Calculated properties

Experimentally, Si0.5Ge0.5 (alloy, amorphous) has an optical gap of 1.45 eV (film, hydrogenated a-Si,Ge:H, about 50 at.% Ge, glow discharge, Tauc plot). Within revM11, SiGe [Pmma] (+4.5% equibiaxial strain in (010), other strain components zero) (remark: doubtful: the step to a band edge, which was taken from another method's bands, may not hold here) is found to have a theoretical band gap of 3.97 eV.

Al2NP [R3m] was studied in LDA, where its volume equals 14.7 Å³/atom.

InAl3S4Se2 [Cm] was studied in r²SCAN (remark: without LO-TO splitting), where its highest zone-center phonon frequency equals 483 cm-1.

Pt2Fe5Pd [I4/mmm] was studied in r²SCAN, where its theoretical band gap equals 0.00 eV.

Na2TeF6 [P-31m] was studied in rSCAN (remark: doubtful: it includes the strain energy of another functional's geometry), where its formation energy equals -2.57 eV/atom.

In experiments on unstrained Si (4-layer polytype, P63/mmc), the band gap is 1.2 eV (optical transmission). hexagonal diamond Si [P63/mmc] (-0.75% biaxial strain in the (0001) plane) was studied in CAM-B3LYP, where its theoretical band gap equals 3.77 eV.

SrIr3B2 (strontium iridium boride) [P6/mmm] was studied in GGA-PBEsol, where its density of states within about 0.2 eV of the Fermi level equals 0.174 states/eV per atom, its shear modulus (Hill average) equals 137.4 GPa, its Young's modulus (Hill average) equals 345.5 GPa, its elastic constant C11 equals 413.8 GPa, its elastic constant C12 equals 149.5 GPa and its elastic constant C13 equals 133.0 GPa.

Within HSE, Mg4AsSe2Cl [I4/mmm] is found to have a formation energy of -1.25 eV/atom.